crystal; symmetry; system; method; remark; calculated smallest direct gap [eV]; experimental value
LiNb13O33; C2/m; shear strain of +1.5% between the [100] and [010] directions; PBEsol; doubtful: the cells may differ in a second way, such as a distortion that only some of them made, so their differences needn't come from the stated change; 2.220; -
SiP; C2/m; -; CAM-B3LYP; doubtful: differences from other cells or methods may come from unequal k-meshes, smearings or other settings; 4.729; SiP (Cmc21): band gap = 1.71 eV
delafossite AgGaO2; R-3m; +0.8% strain applied along the [0001] axis; DSH; -; 3.814; unstrained AgGaO2 (β, cristobalite structure, Pna21): band gap = 2.18 eV
CH7P7O4; Pc; at 4.5 GPa; HSE06+D3(BJ); -; 1.954; -